GW (G0W0@r2SCAN) gives the (010) surface of α-ruthenium tetraphosphide in P2₁/c (slab thickness = 4.7 Å) a calculated lowest direct bandgap of 1.001 eV. In experiments on bulk RuP4 (r, CdP4 type, P21/c), the band gap is 0.38 eV (powder, 300 to 500 K, thermal gap, twice the resistivity activation energy, resistivity vs temperature).

DFT-r2SCAN gives B₂NP in Pmc2₁ a calculated lowest direct bandgap of 1.192 eV.

DFT-HSE06 predicts that the (110) surface of CoPS (cobalt phosphosulphide) in Pmn2₁ (slab thickness = 13.3 Å) has a calculated lowest direct bandgap of 1.144 eV.

DFT-HSE06 predicts that the (100) surface of SrGaAlSe₄ in P4/nbm (slab thickness = 3.8 Å) has a calculated lowest direct bandgap of 3.441 eV.

DFT-r2SCAN gives the (10-10) surface of ordered Sn₀.₅Ge₀.₅ in P6₃mc (H-capped slab of thickness 11.2 Å) a calculated lowest direct bandgap of 0.629 eV.

MGGAC gives the (100) surface of RbNaSe in P4/nmm (slab thickness = 12.0 Å) a calculated lowest direct bandgap of 2.882 eV.

r2SCAN+D3(BJ) predicts that the (010) surface of BiInO3 in Pna21 (11.3 Å film) has a calculated lowest direct bandgap of 3.064 eV.

DFT-PBEsol predicts that the (001) surface of CoAsTe in P2₁3 (slab thickness = 14.8 Å) (remark: doubtful: the gap is so narrow that the bands may be crossed or inverted) has a calculated lowest direct bandgap of 0.228 eV.

DFT-r2SCAN gives the (100) surface of GaAl2N3 in C2/m (18.5 Å film) a calculated lowest direct bandgap of 2.499 eV. In experiments on GaAl2N3 (alloy, P63mc), the band gap is 4.87 eV (film, optical transmittance and reflectance).

HISS predicts that an atomically thin sheet of NbPo₂H in R3m (3 ML) has a calculated lowest direct bandgap of 1.964 eV.

DFT-PBEsol predicts that the (010) surface of ordered BaSe₀.₅Te₀.₅ in Pmmn (slab thickness = 13.5 Å) has a calculated lowest direct bandgap of 1.516 eV.

HISS predicts that the (10-10) surface of MgCdZnSe₃ in P6₃mc (slab thickness = 10.8 Å) has a calculated lowest direct bandgap of 2.880 eV.

DFT-PBEsol predicts that the (001) surface of BaAgI₃ in C2/m (slab thickness = 5.1 Å) has a calculated lowest direct bandgap of 2.953 eV.

DFT-PBEsol predicts that the (11-20) surface of Pb₂CdSTe₂ in P-3m1 (slab thickness = 6.5 Å) has a calculated lowest direct bandgap of 0.652 eV.

DFT-r2SCAN predicts that ScInZnSe₃ in P2₁/m has a calculated lowest direct bandgap of 1.548 eV.

DFT-PBEsol gives the (110) surface of SnSe (stannous selenide) in I4/mmm (slab thickness = 9.1 Å) a calculated lowest direct bandgap of 0.634 eV. When bulk SnSe (Pnma) is measured, the smallest direct gap is 1.3 eV (bulk).